First-principles data

r2SCAN+rVV10 predicts that TlF3 (thallic fluoride) [I-4, tetragonal] has a formation enthalpy of -1.99 eV/atom. In the lab, TlF3 (Pnma) shows a formation enthalpy of -573.2 kJ/mol, or -1.485 eV/atom (298 K). GGA-PBE predicts that Dy2YO4I [Cmcm] has a mass density of 6.93 g/cm3 and a decomposition energy (negative if stable) of 21 meV atom⁻¹. GGA-PBE gives Bi2Sn2Sb2Te2Se3 [R-3m, rhombohedral] a formation enthalpy of -0.29 eV/atom. r²SCAN predicts that CdSO4 (cadmium(II) sulfate) [Cmcm, orthorhombic] has a mass density of 4.39 g/cm3, a decomposition energy (negative if stable) of -92 meV atom⁻¹ and a crystal binding energy relative to isolated atoms of 4.10 eV/atom. In the lab, CdSO4 (orthorhombic, Pmn21) shows a density of 4.691 g/cm³. PBEsol+DMFT on the frontier bands at 600 K, paramagnetic predicts that LaCrSbO6 [C2, monoclinic] (bands: pbesol, kelvin: 600) has a paramagnetic DMFT energy gap in a low-energy model of the frontier bands of 2.6 eV and a single-axis long-lived local moment of the paramagnetic phase with the frontier bands treated in DMFT of 2 μB. r2SCAN+U gives Fe2O(PO4) [I41md] a V/N of 11.3 Å³ per atom. When Fe2O(PO4) (I41/amd) is measured, the volume is 11.13 Å³/atom (17 K, diffraction). PBEsol+DMFT at 600 K predicts that Ba3FeRuO7 [I4mm] (double counting: following, kelvin: 600) has a magnetic-ion share of the DMFT DOS at the gap edge where that share is smaller (0 if gapless or if a wide band sets the gap) of 0.0 %. GGA-PBE predicts that Ti2CN [Fd-3m, cubic] has a calculated band-gap energy of 0.00 eV. r2SCAN+rVV10 gives CsRbSe2 [P-62m] a magnetization M of 0.00 μB/atom. r²SCAN gives Hf3Ni3Sb4 [R3m] (no spin) a calculated band-gap energy of 0.19 eV. GGA-PBE gives LiMgPtP [F-43m, cubic] a formation enthalpy of -0.57 eV/atom. r2SCAN+rVV10 gives Ti3TaC3Cl2 [P3m1, trigonal] a formation enthalpy of -1.30 eV/atom. r²SCAN gives AgNbSe2 [P63/mmc, hexagonal] a formation enthalpy of -0.64 eV/atom. HSE gives cubic Rb3Bi a calculated minimum direct band gap of 0.77 eV. GGA-PBE gives delafossite silver nickel oxide [R-3m, rhombohedral] a largest local moment of 0.67 μB, a saturation magnetization of 0.00 T, an absolute spin polarisation at the Fermi level of 0.0 % and a lowest energy among non-FM spin configurations, referenced to FM of -6 meV per magnetic atom. As measured, AgNiO2 (2H delafossite, charge-ordered tripled cell, P6322) has an ordered moment of 1.552 μB (for Ni, 4 K, neutron powder diffraction). r²SCAN predicts that Sc5Ga3 [R-3m, rhombohedral] has a mass density of 4.44 g/cm3, a decomposition energy (negative if stable) of 104 meV atom⁻¹, a crystal binding energy relative to isolated atoms of 4.08 eV/atom and a DOS at the Fermi level of 0.81 per eV per atom. r2SCAN+U predicts that HgCoF8 [C2/m, monoclinic] has a V/N of 13.7 Å³ per atom. r2SCAN+rVV10 predicts that Cs2SbBrCl4 [Cm, monoclinic] has a magnetization M of 0.00 μB/atom. PBEsol, at 300 K with vibrations predicts that CaAl2ThO6 [Pmn21, orthorhombic] has a finite-temperature volume V at room temperature (DFT-PBEsol, vibrations included) of 10.56 Å³ per atom. r2SCAN+rVV10 predicts that CuTeI [P4122] has a mass density of 6.03 g/cm3, a decomposition energy (negative if stable) of 26 meV atom⁻¹ and a crystal binding energy relative to isolated atoms of 2.83 eV/atom. r²SCAN gives LuYSc2O6 [Pmn21, orthorhombic] a V/N of 12.1 Å³ per atom. r2SCAN+rVV10 predicts that RbKGe2Cl6 [Pc] has a calculated band-gap energy of 2.92 eV. r²SCAN gives Ni5Sb2 [C2/m] a formation enthalpy of -0.12 eV/atom. Measurements on Ni5Sb2 (β') find a formation enthalpy of -153 kJ/mol. r2SCAN+rVV10 gives BaPdTeO5 [Imma, orthorhombic] a B_0 of 115 GPa.